Calculated properties

Task: estimate the HSEsol result for Ba replacing Rb (BaRb) in cubic BiK₂Rb [Fm-3m] (1-in-8 replacement).
Answer: computed largest energy gap near the Fermi level 0.417 eV and maximum spin magnetic moment on a single atom 0.010 μB

Q: What does WC give for monoclinic RuLi₃O₄ [P2/c]?
A: The computed largest energy gap near the Fermi level is 0.657 eV and the computed HOMO-LUMO gap is 0.657 eV.

Task: estimate the DFT-PBEsol result for monoclinic Cd₄GeSe₆ [Cc].
Answer: computed largest energy gap near the Fermi level 0.657 eV and computed HOMO-LUMO gap 0.657 eV
Experimentally, it has a band gap of 1.77 eV (single crystal, direct, photocurrent quantum yield spectra).

Q: What does DFT-PBEsol give for a neutral As antisite on the P site (AsP) (site 1 of 2) in orthorhombic Al₄P₃As [Pmm2] (calculated in a cell of 32 atoms)?
A: The computed largest energy gap near the Fermi level is 1.232 eV and the computed HOMO-LUMO gap is 1.232 eV.

Task: estimate the r2SCAN+D3(BJ)-ATM result for Ti substituting for W in ZnWO4 [P2/c] (1 in 4).
Answer: computed largest energy gap near the Fermi level 3.052 eV and computed HOMO-LUMO gap 0.000 eV

Q: What does DFT-HSE06 give for Sn replacing Ge (SnGe) (site 4 of 5) in orthorhombic Ge₅Si₇ [Pmm2] (10% Sn doping)?
A: The computed largest energy gap near the Fermi level is 0.866 eV and the computed HOMO-LUMO gap is 0.866 eV.

Task: estimate the GW (G0W0@r2SCAN) result for S replacing O (SO) in tetragonal AuO [I4₁/a] (1-in-16 replacement).
Answer: computed largest energy gap near the Fermi level 1.173 eV and computed HOMO-LUMO gap 1.173 eV

Q: What does AM05 give for Cl replacing F (ClF) in tetragonal K₃H₂F [I4/mmm] (1-in-9 replacement)?
A: The computed largest energy gap near the Fermi level is 3.890 eV and the computed HOMO-LUMO gap is 3.890 eV.

Q: What does DFT-r2SCAN give for a neutral native Ag interstitial (Agᵢ) in tetragonal BiAgOSe [P4/nmm] (calculated in a cell of 32 atoms)?
A: The computed largest energy gap near the Fermi level is 1.000 eV and the computed HOMO-LUMO gap is 0.000 eV.
Experimentally, undoped BiAgOSe (P4/nmm) has a band gap of 0.95 eV (powder, diffuse reflectance).

Task: estimate the DFT-HSE06 result for trigonal Mn₂CaI₆ [P-31m].
Answer: computed largest energy gap near the Fermi level 3.671 eV, computed HOMO-LUMO gap 3.671 eV and maximum spin magnetic moment on a single atom 4.557 μB

Q: What does DFT-HSE06 give for a neutral La monovacancy (VLa) in tetragonal BiLaO₂Te [I4mm] (calculated in a cell of 25 atoms) (remark: doubtful: the cell, or its vacuum, may be too small for this result)?
A: The computed largest energy gap near the Fermi level is 0.652 eV, the computed HOMO-LUMO gap is 0.652 eV and the maximum spin magnetic moment on a single atom is 0.355 μB.

Task: estimate the HSE06+D3(BJ) result for trigonal PbLa₂I₂ [P-3m1].
Answer: computed largest energy gap near the Fermi level 0.468 eV and computed HOMO-LUMO gap 0.468 eV